Q: What does PBE give for WTaAl6 [C2/m]?
A: The density of states within about 0.2 eV of the Fermi energy is 0.406 states/eV per atom.

Task: estimate the LDA result for titanium niobium germanide (TiNbGe$_2$) [Cmmm, #65].
Answer: density of states within about 0.2 eV of the Fermi energy 0.543 states/eV per atom

Task: estimate the PBE+D3(BJ) result for HgGeO3 [R32, rhombohedral] (remark: doubtful).
Answer: density of states within about 0.2 eV of the Fermi energy 0.035 states/eV per atom

Q: What does PBEsol give for Cr3Si-type Nb$_3$Pt (uniaxial strain ∥ [110]: +1%)?
A: The density of states within about 0.2 eV of the Fermi energy is 1.211 states/eV per atom, the E$_{strained}$ − E$_{unstrained}$ is 1.003 meV/atom and the stress along the uniaxial loading direction (positive for tension) is 2.080 GPa.

Q: What does LDA give for alpha-WB (-2% (001) biaxial strain)?
A: The density of states within about 0.2 eV of the Fermi energy is 0.291 states/eV per atom and the average in-plane stress (σ$_{xx}$ + σ$_{yy}$)/2 (tensile > 0) is -13.63 GPa.

Task: estimate the rev-vdW-DF2 result for ordered W$_{0.5}$Mo$_{0.5}$ [Pmm2, #25] (uniaxial strain ∥ [010]: -2.4%).
Answer: density of states within about 0.2 eV of the Fermi energy 0.540 states/eV per atom

Task: estimate the TPSS result for vanadium platinum telluride (VPtTe$_4$) [P2/m, #10].
Answer: density of states within about 0.2 eV of the Fermi energy 0.492 states/eV per atom, spin polarization around the Fermi energy 37.50 % and maximum atom-resolved spin moment 1.655 μ_B

Q: What does PBEsol give for LiHg$_3$Ga$_3$Bi intermetallic [P4mm, #99] (cell parameters taken from LiTl$_3$Ga$_3$Bi)?
A: The density of states within about 0.2 eV of the Fermi energy is 0.475 states/eV per atom.

Q: What does LDA (VWN) give for EuCd$_2$Ag$_3$ intermetallic [Cmmm, #65] (cell parameters taken from EuAg$_3$Au$_2$) (remark: doubtful)?
A: The density of states within about 0.2 eV of the Fermi energy is 0.805 states/eV per atom and the spin polarization around the Fermi energy is 45.12 %.

Task: estimate the r²SCAN result for ordered Ta$_{0.5}$Nb$_{0.5}$Ru$_3$ [P4/mmm, #123] (uniaxial strain ∥ [100]: -1.5%).
Answer: density of states within about 0.2 eV of the Fermi energy 1.101 states/eV per atom and stress along the uniaxial loading direction (positive for tension) -3.150 GPa

Q: What does PBEsol give for ordered Hf$_{0.5}$Ti$_{0.5}$Si$_2$ [Amm2, #38] (+2% strain along the [100] axis, no transverse cell relaxation)?
A: The density of states within about 0.2 eV of the Fermi energy is 0.243 states/eV per atom, the E$_{strained}$ − E$_{unstrained}$ is 5.357 meV/atom and the stress along the uniaxial loading direction (positive for tension) is 5.793 GPa.

Task: estimate the PBEsol result for nickel gallium antimonide (Ni$_2$GaSb) [Pmn2$_1$, #31] (+3.6% (001) biaxial strain).
Answer: density of states within about 0.2 eV of the Fermi energy 0.342 states/eV per atom and E$_{strained}$ − E$_{unstrained}$ 13.27 meV/atom

Task: estimate the vdW-DF-cx result for Al.
Answer: density of states within about 0.2 eV of the Fermi energy 0.385 states/eV per atom, average band velocity magnitude at E$_F$ 14.83 10⁵ m/s, G$_{Hill}$ 33.72 GPa, polycrystalline Young's modulus (Hill) 88.72 GPa, c$_{11}$ 119.1 GPa and c$_{12}$ 60.77 GPa
In experiments on it, the shear modulus is 27 GPa (fcc), the Young's modulus is 70 GPa (thin rod), the C11 is 107 GPa (face-centred cubic, literature experiment) and the C12 is 61.9 GPa.

Task: estimate the r²SCAN result for In$_2$Ga$_2$P$_3$Bi [Cm, #8] (remark: doubtful).
Answer: density of states within about 0.2 eV of the Fermi energy 0.047 states/eV per atom

Q: What does WC give for CoPd intermetallic [P$\bar{6}$m2, #187] (cell parameters taken from CoAg)?
A: The density of states within about 0.2 eV of the Fermi energy is 1.127 states/eV per atom, the average band velocity magnitude at E$_F$ is 3.264 10⁵ m/s, the spin polarization around the Fermi energy is -71.90 % and the maximum atom-resolved spin moment is 1.990 μ_B.
In the lab, unstrained Co0.5Pd0.5 (alloy, Fm-3m) shows an ordered moment of 1.97 μB (for Co, magnetic diffuse neutron scattering).

Task: estimate the LDA result for Cu$_2$NbN$_2$Br [P$\bar{6}$m2, #187] (+3% (10$\bar{1}$0) biaxial strain).
Answer: density of states within about 0.2 eV of the Fermi energy 0.732 states/eV per atom, E$_{strained}$ − E$_{unstrained}$ 19.61 meV/atom and average in-plane stress (σ$_{xx}$ + σ$_{yy}$)/2 (tensile > 0) 7.914 GPa